Calculated properties

triclinic Ca$_3$Sn$_{12}$(BO$_3$)$_{10}$ [P$\bar{1}$, #2] was studied in r2SCAN, where its cell volume per atom equals 16.1 A^3/atom. Within LDA, rhombohedral AgSnSb$_3$Te$_3$ [R3m, #160] is found to have a cell volume per atom of 27.6 A^3/atom. NiAs-type TiSe [P63/mmc] (no spin) was studied in r2SCAN, where its cell volume per atom equals 17.6 A^3/atom. In the lab, TiSe (P63/mmc) shows a volume of 17.06 Å³/atom (diffraction). Within r2SCAN, cubic Ni$_3$Ga$_3$Si$_4$ [Im$\bar{3}$m, #229] is found to have a cell volume per atom of 13.5 A^3/atom. tetragonal SiS2 [I-42d] was studied in vdW-DF-cx, where its cell volume per atom equals 21.4 A^3/atom. As measured, SiS2 (I-42d) has a volume of 21.34 Å³/atom (diffraction). Within r2SCAN, tetragonal Li$_4$BN$_2$Cl [P4/mmm, #123] is found to have a cell volume per atom of 13.2 A^3/atom. Within r2SCAN, tetragonal K$_4$TeO$_5$ [I4, #79] is found to have a cell volume per atom of 17.9 A^3/atom. Within HSE06, rhombohedral Ca$_2$ScAsO$_6$ [R$\bar{3}$, #148] is found to have a cell volume per atom of 11.2 A^3/atom.